Crystal	Symmetry	System	Method	Remark	Result	lab value
GaInO6Y2	P-6m2	-	PBEsol	-	directionally averaged hole effective mass (harmonic mean) 1.141 m_e	-
zinc-blende gallium arsenide	-	(001) in-plane biaxial strain of -3%	LDA	-	lowest optical phonon frequency at Γ (imaginary shown as negative) 278.2 cm-1	-
MnO6Si2Sr	C2/c	-	PBE+U	-	formation enthalpy -3.11 eV atom⁻¹	-
TiSnSe4	P-3m1	-	PBE	-	DOS within ~0.2 eV of EF 0.203 states/eV per atom	-
α-titanium	P6_3/mmc	-	LDA	-	DOS within ~0.2 eV of EF 1.159 states/eV per atom; average Fermi velocity 2.647 10⁵ m/s	-
As2Te3 (arsenic tritelluride)	-	sheet	PBEsol	-	unit cell dimension a 3.981 Å; length of lattice vector b 9.961 Å; mean NN distance 2.714 Å; thickness d from the bottommost to the topmost atom 5.987 Å; shortest As–neighbor distance in the first coordination shell 2.636 Å; longest center-to-vertex distance in the As coordination polyhedron 2.925 Å	-
rock-salt LiCl	Fm-3m	-	MACE-MPA-0 (machine-learned potential)	without LO-TO splitting	ω_max(Γ) 193 cm-1	LiCl (Fm-3m): highest zone-centre phonon = 201 cm⁻¹ (film, far-infrared transmission)
Se3TaTeW	P3m1	-	PBE+D3(BJ)	-	density 9.348 g/cc; mean NN distance 2.597 Å; unit cell dimension a 3.395 Å; c 12.98 Å; Ta-site bond length averaged over the 6 nearest neighbours 2.671 Å	-
IO4Rb	F-43m	pressure: 3 GPa	PBE	-	unit cell dimension a 8.056 Å; density 3.511 g/cc; shortest Rb–neighbor distance in the first coordination shell 3.327 Å; longest center-to-vertex distance in the Rb coordination polyhedron 3.327 Å; volume change -16.28 %	IO4Rb (tetragonal H0_4, I41/a) at ambient pressure: density = 3.918 g/cm³
ordered CdS0.5Se0.5	P3m1	pressure: 1.5 GPa	Stillinger-Weber (force field)	-	lowest optical phonon frequency at Γ (imaginary shown as negative) 85.78 cm-1	-
GaInSe3	-	sheet, uniaxial strain of +1% in the sheet plane, transverse to the shortest primitive vector	PBE	-	mean NN distance 2.525 Å; thickness d from the bottommost to the topmost atom 6.522 Å; shortest Ga–neighbor distance in the first coordination shell 2.361 Å; longest center-to-vertex distance in the Ga coordination polyhedron 2.559 Å; in-plane transverse strain -0.325 %	-
Co2Fe2MnNiPdPt	R3m	pressure: 3 GPa	optB86b-vdW	-	electronic density of states at the Fermi level N(EF) 1.222 states/eV per atom; spin polarisation near the Fermi level -63.39 %; largest local spin magnetic moment μ_spin 3.352 μB	-
FePt (iron platinum)	Pm-3m	-	SCAN	not the ground state	magnetic moment per atom 1.83 Bohr magnetons per atom	FePt (P4/mmm): net moment = 1.7 μB/atom
Al4Pt2W3	C222	-	EAM (force field)	doubtful: it relaxed to a cell whose proportions differ from the given one's by over 8%	average volume per atom 17.2 Å³/atom	-
Mg2O6SiTi	R3	-	r²SCAN	-	CBM effective mass 2.36 m_e	-
tetragonal SrTiO3	I4/mcm	+2% uniaxial strain along [001]	PET-OMat-S (machine-learned potential)	-	elastic strain energy 3.399 meV atom⁻¹; uniaxial normal stress (compression negative) 4.398 GPa	-